Calculated properties

## Ta4SiC2 (space group Cmcm)
r2SCAN, from the Fermi surface results
mean free-carrier plasma frequency ω_pl: 3.03 eV

## Zr3SiO (space group Cmcm)
isotropic Eliashberg theory in r2SCAN results
superconducting critical temperature T_c from the isotropic Eliashberg equations: 0.0 K

## Ca2CuO3 (space group Immm)
r2SCAN+U results
MFP above which phonons contribute half of κ_L at 300 K from the Boltzmann transport equation with r²SCAN+U: 17.9 nm
r2SCAN+U BTE 4ph share of heat-carrying phonon scattering at T = 300 K: 8.6 %

## Ba3Ge2N2 (space group P2_1/m)
r²SCAN results
magnetic moment: 0.0 μ_B/atom

## Ag7Sn (space group P-6m2)
r2SCAN+rVV10 results
E_form: 0.0 eV/atom

## Ga3O3(AsO4) (space group R3m)
HSE results
computed E_g: 4.6 eV

## Fe10OF19 (space group Amm2)
r2SCAN+U results
cell volume per atom: 12 Å3/atom

## CdZn3S4 (space group I-42m), temperature: 300
r²SCAN results
lattice thermal conductivity along the c axis at 300 K (BTE, r2SCAN): 13.20 W/(m·K)
relative increase in r²SCAN κ_lat at T = 300 K on removing phonon-isotope scattering: 5.1 %

## Fe2(PO4)Cl (space group C2/c)
r2SCAN+U results
cell volume per atom: 14 Å3/atom
observed: volume = 13.54 Å³/atom (diffraction)

## PbCd6O8 (space group Fm-3m)
r²SCAN results
B_0: 125 GPa

## Ni2Si (space group I4/mmm), (310) surface, spin-paired calculation
r²SCAN results
surface energy γ: 1.7 J/m2

## Ca7Ge3N2 (space group Cmmm)
r2SCAN, with independent particles results
optical constant k of the film at 193 nm: 1.55
film RI at 193 nm: 0.94

## chalcopyrite AgGaSe2
Meep, on r2SCAN+rVV10 with the gap of HSE06 results
extinction ratio of the wire-grid polariser at a wavelength of 193 nm: 32.5 dB
WGP transmittance at 193 nm: 26 %

## W6Ni7 (space group R-3m)
r²SCAN results
E_form: 0.0 eV/atom

## Pt5Ge2 (space group C2/c)
r²SCAN results
E_form: -0.4 eV/atom

## Sr2CuO2Cl (space group R-3m)
r2SCAN+U+rVV10 results
modulus of rigidity (G): 20 GPa
tensile modulus: 55 GPa